Calculated properties

cubic TiBaO3, +2.25% shear deformation between [001] and [110]
functional: GW (G0W0@PBE)
calculated bandgap energy: 3.0 eV
observed: unstrained TiBaO3 (Pm-3m): band gap = 3.41 eV (thermal gap from high-temperature equilibrium conductivity (above 600 C), conductivity minimum vs PO2)

ilmenite-type LiAsO3, under biaxial strain of -1.6% in the (0001) plane
functional: HSE06@PBE
calculated bandgap energy: 5.9 eV

α-Ga2O3 (No. 167)
functional: revPBE
calculated bandgap energy: 2.1 eV
observed: band gap = 5.1 eV (α, corundum)

hexagonal GaTe (P63/mmc)
functional: PBE+D3(BJ)
remark: doubtful: the gap is so narrow that the bands may be crossed or inverted
calculated bandgap energy: 0.0 eV
observed: GaTe (P63/mmc): smallest direct gap = 1.45 eV (film, optical transmission)